At the GGA-PBEsol level, hexagonal Hf₆NiSb₂ (No. 189) shows a volume of 20.0 Å³ per atom. When SiC (P3m1) is measured, the volume is 10.35 Å³/atom (diffraction). At the GFN1-xTB (tight binding) level, 21R-SiC shows a volume of 11.3 Å³ per atom. At the PET-OMat-S (machine-learned potential) level, orthorhombic MoNBr (No. 65) (at 6 GPa) shows a volume of 15.7 Å³ per atom. At the SevenNet-0+D3(BJ) (machine-learned potential) level, 1T-SnSSe shows a volume of 23.2 Å³ per atom.